Simulation summary

## BiNbTe4 [Imma]
optB88-vdW results
E_f: -0.21 eV/atom

## WSeTe, sheet, +2.4% biaxial strain in its plane
WC results
ionization potential (IP): 4.91 eV

## rhombohedral ordered Sc₀.₅In₀.₅N [R3̄m, No. 166]
LDA results
min. optical phonon freq. at Γ (imag. as negative): 137.5 cm^-1
mean clamped-ion dielectric constant: 8.954

## ZrPt3Si3Ge [Pm], -2% biaxial strain in the (001) plane
PBE results
average DOS within approximately ±0.2 eV of the Fermi level: 0.468 states/eV per atom

## rhombohedral La₂Ni₇, ε_biax = -1% in the (0001) plane
PBEsol results
V/N: 14.1 Å³ per atom
experimental value: unstrained La2Ni7 (P63/mmc): volume = 15.12 Å³/atom (diffraction)

## SiGe [Cm]
PBEsol results
V/N: 21.4 Å³ per atom

## hexagonal TiSiC₂ [P6₃mc, No. 186]
MACE-MPA-0 (machine-learned potential) results
V/N: 11.9 Å³ per atom

## rhombohedral ZrMoSiN [R3m, No. 160]
MACE-MPA-0 (machine-learned potential) results
Hill-averaged shear modulus GH: 35.75 GPa
polycrystalline Young's modulus (Hill): 95.34 GPa
elastic stiffness c11: 194.0 GPa
elastic stiffness c12: 91.77 GPa
elastic stiffness c13: 86.73 GPa
elastic stiffness c33: 80.58 GPa

## tetragonal ScGaAl₂N₄ [P4̄2m, No. 111]
PBEsol results
computed Eg^dir: 3.351 eV

## rhombohedral TiNbCP [R3m, No. 160]
PET-OMat-S (machine-learned potential) results
E_f: -0.81 eV/atom

## hexagonal-diamond germanium
r²SCAN results
V/N: 22.9 Å³ per atom
experimental value: Ge (Fd-3m): volume = 22.63 Å³/atom (diffraction)

## orthorhombic copper cobalt tin selenide [Fmm2, No. 42], at 3 GPa
PBEsol results
net magnetization: 0.00 μ_B/atom

## tetragonal Li₂MnTiF₈ [I4̄, No. 82]
PBE+U results
E_f: -3.33 eV/atom

## tetragonal MgPbO₂ [P4mm, No. 99]
vdW-DF-cx results
remark: doubtful
reciprocal of the direction-averaged inverse hole effective mass: 0.991 m0

## orthorhombic ordered SnS₀.₅Se₀.₅ [Pmn2₁, No. 31]
LDA results
effective mass of electrons: 0.21 m0

## Si4GeSn3 [Cm], +1.2% biaxial strain in the (001) plane
r²SCAN results
computed band gap: 0.00 eV

## monoclinic ordered TiGe₀.₂₅Si₁.₇₅ [C2, No. 5], [001], [010] shear strain component = +3.6%
rSCAN results
computed band gap: 0.00 eV

## monoclinic SnGeSiS₆ [Cc, No. 9], ε_biax = -2% in the (001) plane
PET-OMat-S (machine-learned potential) results
elastic strain energy: 2.471 meV per atom
mean in-plane normal stress in the tension-positive convention: -0.748 GPa

## trigonal Sc₃InGa₂N₆ [P3m1, No. 156], ε_biax = -1.2% in the (0001) plane
PBEsol results
remark: without LO-TO splitting
top zone-centre optical mode: 671 cm^-1

## cubic Li₂SmNd [Fm3̄m, No. 225]
PET-OMat-S (machine-learned potential) results
E_f: 0.14 eV/atom

## Hf2AuAl3 [R-3m], +2.4% biaxial strain in the (11-20) plane
vdW-DF-cx results
computed band gap: 0.00 eV

## zinc-blende Sn₀.₅Ge₀.₅
r²SCAN results
crystallographic density Dx: 5.521 g/cm³
average nearest-neighbor distance: 2.654 angstrom
cell parameter a: 6.129 angstrom
shortest distance between tin and a neighbouring atom: 2.654 angstrom

## Ag3CuIn8 [C222]
PET-OMat-S (machine-learned potential) results
remark: doubtful: it relaxed to a cell whose proportions differ from the given one's by over 8%
bulk modulus: 50 GPa

## trigonal LiCAF [P3̄1c, No. 163], +1.5% equibiaxial strain in (0001), other strain components zero
PET-OMat-S (machine-learned potential) results
elastic strain energy: 2.460 meV per atom
mean in-plane normal stress in the tension-positive convention: 2.095 GPa

## rhombohedral sodium antimonite [R3̄m, No. 166]
SevenNet-l3i5 (machine-learned potential) results
V/N: 14.5 Å³ per atom

## zircon-type ZrSiO₄, ε_biax = +0.5% in the (100) plane
r²SCAN results
reciprocal of the direction-averaged inverse hole effective mass: 2.331 m0
elastic strain energy: 0.778 meV per atom
mean in-plane normal stress in the tension-positive convention: 2.677 GPa

## tetragonal BaPbSn₂O₆ [P4/mmm, No. 123]
PBEsol results
min. optical phonon freq. at Γ (imag. as negative): -83.12 cm^-1
mean clamped-ion dielectric constant: 5.466
direction-averaged n(0): 2.338

## orthorhombic Pb₃ZrTi₂O₉ [Pmm2, No. 25], +2% equibiaxial strain in (001), other strain components zero
HSEsol results
computed Eg^dir: 3.558 eV

## rhombohedral TiRuO₃ [R3c, No. 161]
LDA results
remark: doubtful: it includes the strain energy of another functional's geometry
E_f: -2.40 eV/atom

## trigonal Mo₂Cr [P3̄m1, No. 164]
PBE results
crystallographic density Dx: 9.100 g/cm³
average nearest-neighbor distance: 2.560 angstrom
cell parameter a: 2.914 angstrom
unit cell dimension c: 6.051 angstrom
⟨d⟩ from the Mo site to its 12 NNs: 2.788 angstrom

## Sb2Se3, sheet
MS2 results
ionization potential (IP): 5.32 eV

## Ag3Zn3Ge2 [Pmm2], +1.6% biaxial strain in the (001) plane
PBE results
remark: doubtful
elastic strain energy: 1.749 meV per atom